Calculated properties

compound & space group & system & measured & method & computed E_gap [eV] \\
\hline
rhombohedral MoW3S8 & R3m, No. 160 & -1.5% equibiaxial strain in (0001) & Mo0.25W0.75S2 (R3m): optical gap = 1.9 eV (nanostructure, 1 layer, 295 K, reflectance contrast) & DFT-HSE06 & 1.5 \\
trigonal MoWSSe3 & P3m1, No. 156 & uniaxial [0001] strain of +3% & - & B3LYP & 1.8 \\